{"formula": "cobalt palladium telluride Co₂PdTe₄", "sg": "Fd3̄m", "xc": "hybrid DFT (HSE06)", "calculated Eg [eV]": 0.00}
{"formula": "calcium bismuth magnesium oxide CaBiMgO₄", "sg": "Imma", "xc": "hybrid DFT (HSE06)", "calculated Eg [eV]": 0.00}
{"formula": "CsCm(SeO₄)₂", "sg": "P3̄", "xc": "hybrid DFT (HSE06)", "calculated Eg [eV]": 5.57}
{"formula": "CsBa2VCl8", "sg": "P2/m", "xc": "hybrid DFT (HSE06)", "calculated Eg [eV]": 2.88}
{"formula": "lithium manganese titanium oxide Li₄MnTiO₆", "sg": "C2", "xc": "r²SCAN+U", "calculated Eg [eV]": 2.89}
{"formula": "cesium calcium dysprosium chloride CsCaDyCl₆", "sg": "P312", "xc": "hybrid DFT (HSE06)", "remark": "4f levels left out", "calculated Eg [eV]": 7.00}
{"formula": "praseodymium zirconium oxide Pr₂Zr₂O₇", "sg": "Fd3̄m", "xc": "hybrid DFT (HSE06)", "remark": "4f levels left out", "calculated Eg [eV]": 5.28}
{"formula": "CrPS4", "sg": "C2/m", "expt.": "optical gap = 1.4 eV (optical absorption edge)", "xc": "hybrid DFT (HSE06)", "calculated Eg [eV]": 2.21}